Calculated properties

compound & symmetry & system & theory & remark & result & expt. \\
\hline
SrPbMo$_{2}$O$_{8}$ & I$\bar{4}$ & at the lattice parameters of CaPbMo$_{2}$O$_{8}$ & revTPSS & - & calculated lowest direct band-gap energy E$_{dir}$ 3.379 eV & - \\
ErAuAg$_{4}$ & F$\bar{4}$3m & - & DFT (PBEsol) & not the ground state & largest atomic spin magnetic moment 2.458 Bohr magnetons & - \\
VPtGe & P2$_{1}$/m & - & DFT-LDA & - & density of states within about 0.2 eV of the Fermi energy 0.556 states/eV per atom & - \\
FeSbO$_{4}$ & I4$_{1}$md & (001) in-plane biaxial strain of -2.4% & HSE06 hybrid DFT & - & magnetic moment 0.0 Bohr magnetons per atom & - \\
Sc$_{2}$InO & R$\bar{3}$m & - & HSE06 hybrid DFT & - & bulk elastic modulus 108 GPa & - \\
Al$_{2}$GeSe & I$\bar{4}$2d & (001) in-plane biaxial strain of -1.6% & r2SCAN meta-GGA & - & electron band mass 0.33 m_e & - \\
Mn$_{5}$FeCo$_{4}$ & P4/mmm & - & WC & - & magnetic moment 1.9 Bohr magnetons per atom & - \\
FeHfF6 & R-3 & - & PBEsol+DMFT & - & maximum long-time d-shell magnetic moment in the paramagnetic phase 3.915 Bohr magnetons; max. instantaneous d moment 3.926 Bohr magnetons & - \\
Cs$_{2}$TeCl$_{4}$Br$_{2}$ & I4/mmm & - & HSE06 hybrid DFT & - & formation energy from the elements -1.3 eV per atom & - \\
fcc Ir & Fm-3m & -1.5% biaxial strain in the (110) plane & optB88-vdW & - & volume per atom 14 Å³/atom & unstrained Ir (Fm-3m): volume = 14.15 Å³/atom (diffraction) \\
Ni2CuIn5 & Imm2 & - & DFT (PBEsol) & - & density of states within about 0.2 eV of the Fermi energy 0.457 states/eV per atom & - \\
Au$_{5}$PS$_{4}$Cl$_{2}$ & Cm & - & MACE-MPA-0 (machine-learned potential) & - & formation energy from the elements -0.1 eV per atom & - \\